| crystal | space group | case | functional | remark | result | measured |
|---|---|---|---|---|---|---|
| chalcopyrite MgSiAs2 | - | - | hybrid DFT (HSE06) | - | calculated largest gap near EF 1.839 eV; calculated occupied-unoccupied gap 1.839 eV | band gap 1.83 eV |
| ZrTa2NbN4 (zirconium tantalum niobium nitride) | P4mm | Sn atom occupying a Zr lattice site (SnZr), 1 in 4 | MACE-MPA-0 (machine-learned potential) | - | substitutional energy 5.83 eV | - |
| LaRh4Ge2 (lanthanum rhodium germanide) | P4_2/mnm | neutral Rh vacancy (VRh), 28-atom cell, from the pure elements | optB88-vdW | doubtful: it includes the strain energy of another functional's geometry | defect formation energy 1.44 eV | - |
| CsNaHgTe2 | I-4m2 | (100) surface, 11.9 Å film | SevenNet-l3i5 (machine-learned potential) | - | surface energy 0.16 J m-2 | - |